First-principles data

We ran PET-OMat-S (machine-learned potential) on cubic Sn3N4 [I-43d] (remark: without LO-TO splitting) and found that its highest optical phonon frequency at Γ is 681 1/cm.

When HgBr (I4/mmm) is measured, the highest zone-centre phonon is 221 cm⁻¹ (tetragonal, Raman spectroscopy). We ran DFT-LDA on HgBr [I4/mmm] (remark: without LO-TO splitting) and found that its highest optical phonon frequency at Γ is 212 1/cm.

When hexagonal Ni6GeSi2 [P-62m] is calculated with SevenNet-0 (machine-learned potential) (remark: without LO-TO splitting), the highest optical phonon frequency at Γ is 349 1/cm.

When unstrained Si (Fd-3m) is measured, the highest zone-centre phonon is 520.9 cm⁻¹ (Raman). When R8 Si [R-3] (under uniaxial strain of +1% in the [0001] direction) is calculated with SCC-DFTB (tight binding) (remark: without LO-TO splitting), the highest optical phonon frequency at Γ is 484 1/cm.

We ran GGA-PBEsol on orthorhombic HfSn2SiO8 [Cmm2] (remark: without LO-TO splitting) and found that its highest optical phonon frequency at Γ is 805 1/cm.

When rhombohedral SrPbSe2 [R-3m] (at the lattice parameters of CaPbSe2) is calculated with DFT-LDA (remark: without LO-TO splitting), the highest optical phonon frequency at Γ is 170 1/cm.

When Ge3N4 (Fd-3m) is measured, the highest zone-centre phonon is 854 cm⁻¹ (polycrystal, Raman). We ran GGA-PBE on cubic Ge3N4 [I-43d] (remark: without LO-TO splitting) and found that its highest optical phonon frequency at Γ is 808 1/cm.

We ran PET-OMat-S (machine-learned potential) on L10 NiCu [P4/mmm] (under biaxial strain of -2.4% in the (001) plane, other dimensions fixed) (remark: without LO-TO splitting) and found that its highest optical phonon frequency at Γ is 306 1/cm.

When rhombohedral SnZnSe2 [R-3m] is calculated with MACE-MPA-0 (machine-learned potential) (remark: without LO-TO splitting), the highest optical phonon frequency at Γ is 142 1/cm.

When rhombohedral PtIr3Sn4 [R3] is calculated with PET-OMat-S (machine-learned potential) (remark: without LO-TO splitting), the highest optical phonon frequency at Γ is 184 1/cm.

We ran PET-OMat-S (machine-learned potential) on cubic Ti2Ga6C [Fm-3m] (remark: without LO-TO splitting) and found that its highest optical phonon frequency at Γ is 288 1/cm.

Measurements on unstrained GaSb (zinc blende, F-43m) find a highest zone-centre phonon of 225.6 cm⁻¹ (Raman scattering). We ran GGA-PBE on GaSb [F-43m] (on the lattice of InSb) (remark: without LO-TO splitting) and found that its highest optical phonon frequency at Γ is 155 1/cm.

We ran GGA-PBE on rhombohedral KLuSTe [R3m] (remark: without LO-TO splitting) and found that its highest optical phonon frequency at Γ is 221 1/cm.

In the lab, unstrained InSb (zinc blende, F-43m) shows a highest zone-centre phonon of 180 cm⁻¹ (Raman spectroscopy). When wurtzite InSb ([0001]–[11-20] shear strain: +0.75%) is calculated with r²SCAN (remark: without LO-TO splitting), the highest optical phonon frequency at Γ is 176 1/cm.

When CuPt-ordered InAlP2 [R3m] is calculated with PET-OMat-S (machine-learned potential) (remark: without LO-TO splitting), the highest optical phonon frequency at Γ is 409 1/cm.

When monoclinic Ta2As3P [Cm] (under uniaxial strain of -2% in the [001] direction) is calculated with PET-OMat-S (machine-learned potential) (remark: without LO-TO splitting), the highest optical phonon frequency at Γ is 322 1/cm.